ZrTiSe$_3$Te (#156), neutral tellurium vacancy ($\mathrm{V_{Te}}$), 54-site supercell by HSE06+D3(BJ) -> N(E) within ~0.4 eV of E$_F$ 0.263 states/eV per atom
FrAuI$_2$Cl (#139), (100) surface plane, 8.1 Å thick film by DFT (r2SCAN) -> electron affinity χ 4.76 eV
YPt$_5$Pd$_2$ (#55), gold substitutional on palladium ($\mathrm{Au_{Pd}}$), site fraction 1/8 by DFT (PBEsol) -> N(E) within ~0.4 eV of E$_F$ 1.007 states/eV per atom
ErV$_2$Ga$_4$ (#139) by vdW-DF2 -> calculated band gap E$_g$ 0.00 eV
RbK5P2 (P3m1), (11-20) surface, 8.5 Å film by HISS -> calculated direct band gap 0.351 eV
TlMnAsI$_6$ (#149) by PET-OMat-S (machine-learned potential) (remark: without LO-TO splitting) -> top zone-centre optical mode 167 cm⁻¹
InSb$_2$S$_4$F, arsenic substitutional on antimony ($\mathrm{As_{Sb}}$) (5-fold site) in a sheet, site fraction 1/8 by hybrid DFT (HSE06) (remark: doubtful) -> electron affinity χ 3.86 eV
HfZrNb$_2$N$_4$ (#156), neutral hafnium vacancy ($\mathrm{V_{Hf}}$), 32-site supercell by DFT (PBEsol) -> N(E) within ~0.4 eV of E$_F$ 0.322 states/eV per atom
La$_2$CoRhO$_6$ (#148), (11-20) surface plane, 5.6 Å thick film by HISS -> magnetic moment per atom 0.20 μB/atom
HfVS2Se2 (C2/m), sheet, 1 layer by MVS -> WF 6.22 eV
CdZn$_5$SSe$_5$ (#8), neutral zinc vacancy ($\mathrm{V_{Zn}}$) (site 5 of 5), relative to the pure elements, supercell of 36 atoms by DFT (r2SCAN) -> formation energy 3.82 eV
Ga$_5$PAs$_4$ (#119), (100) surface plane, 6.0 Å thick film by SevenNet-l3i5 (machine-learned potential) -> E$_{surf}$ 0.62 J/m²
MgYCuP2 (P3m1), (11-20) surface, 16.0 Å film by WC -> calculated direct band gap 0.972 eV
Pd2Se3 (Cmcm) by evGW0@r²SCAN -> calculated direct band gap 0.809 eV
PtSn4-type IrSn$_4$, (010) surface plane, 23.0 Å thick film by HISS (remark: doubtful) -> N(E) within ~0.2 eV of E$_F$ 0.275 states/eV per atom
Ba$_6$Ni$_5$O$_{15}$ (#155) by DFT (r2SCAN) -> length of lattice vector a 9.931 Å, lattice constant c 12.74 Å; vs observed: a = 9.889, c = 12.867 Å (single crystal, single-crystal X-ray diffraction)